Calculated properties

Sb2 Te3, sheet
functional: PET-OMAD-S+D3(BJ) (machine-learned potential)
average in-plane Young's modulus Y2D: 36.56 N/m

La3Mn5SnO14 (P321)
functional: r²SCAN
largest atomic spin magnetic moment: 3.980 μ_B

Al1 Ga1 O3 (R3c, rhombohedral), under uniaxial strain of +0.5% in the [1-100] direction
functional: GGA-PBEsol
calculated direct band gap: 3.965 eV
experiment: Al1 Ga1 O3 (alloy, R-3c): band gap = 6.45 eV (film, XPS energy-loss onset)

tetragonal perovskite BaTiO3, under 7.5 GPa pressure
functional: HSE
calculated energy band gap: 3.25 eV
experiment: BaTiO3 (tetragonal, P4mm) at ambient pressure: band gap = 3.2 eV

Al7 As8 Ga1 (Pm, monoclinic)
functional: DFT-LDA
atomic volume: 22.4 Å^3/atom

Hf1 S8 W3 (P-6m2, hexagonal)
functional: GFN1-xTB (tight binding)
atomic volume: 18.1 Å^3/atom

Ga4AlP2As3 (R3m)
functional: PW91
atomic volume: 22.8 Å^3/atom

Ba1 Ir1 O4 Sr1 (I4mm, tetragonal)
functional: GGA-PBE
E_f: -1.89 eV per atom

Ag2 Cu5 Mn3 (P4/mmm, tetragonal), -0.8% (001) biaxial strain
functional: MACE-MPA-0 (machine-learned potential)
E_strain: 0.126 meV/atom
mean in-plane stress σ∥ (positive = tensile): -0.207 GPa

Ba1 Bi1 Mn1 P1 (I4/mmm, tetragonal), under uniaxial strain of -4.5% in the [001] direction
functional: GGA-PBE
remark: not the ground state
net magnetic moment μ: 0.94 μB per atom

dhcp Al (P63/mmc), started as P63/mmc
functional: GGA-PBE
elastic stiffness coefficient c13: 54.34 GPa
elastic stiffness coefficient c33: 113.5 GPa
elastic stiffness coefficient c44: 26.96 GPa
Poisson's ratio (Hill): 0.322
speed of sound (longitudinal, polycrystalline): 6.582 km s⁻¹
polycrystalline shear wave velocity: 3.375 km s⁻¹
experiment: Al (Fm-3m): Poisson's ratio = 0.33 (>99.5% pure), longitudinal speed of sound = 6400 m/s (298 K), transverse speed of sound = 3111 m/s (293 K)

Al3B3N5P (Amm2)
functional: DFT-LDA
remark: doubtful: it includes the strain energy of another functional's geometry
E_f: -0.75 eV per atom

Si8 Ta1 Ti6 Zr1 (Pmm2, orthorhombic)
functional: TPSS
remark: doubtful: it includes the strain energy of another functional's geometry
E_f: -0.54 eV per atom

rutile GeO2 (P4_2/mnm, tetragonal), under 10 GPa pressure
functional: GGA-PBEsol
volume change: -3.911 %

Au1 Cu2 Ti1 (P4/mmm, tetragonal)
functional: GGA-PBEsol
lattice parameter along the a axis: 3.144 Å
lattice parameter c: 5.679 Å
density: 11.00 g/cc
mean nearest-neighbor separation: 2.630 Å
minimum first-shell coordination distance d_min of Ti: 2.621 Å
largest Ti–ligand distance in the first coordination shell: 3.144 Å

Cd6 S5 Se1 (P-3m1, trigonal)
functional: WC
remark: doubtful
near-Fermi-level density of states (DOS, window half-width ≈ 0.4 eV): 0.098 states/eV per atom